Calculated properties

trigonal Ca3Cu2Zn2P4 [P-3m1, No. 164] / r2SCAN+rVV10 / average volume per atom: 18.4 A^3/atom [lab value: volume = 18.71 Å³/atom (diffraction)]